Simulation summary

Formula & System & Functional & Computed energy gap [eV] & expt. \\
\hline
cubic P$_{2}$Si(001) & film thickness 5.7 Å & PBE & 0.0 & bulk P2Si (Pnma): optical gap 2.06 eV (5.5 K, A-exciton photoluminescence) \\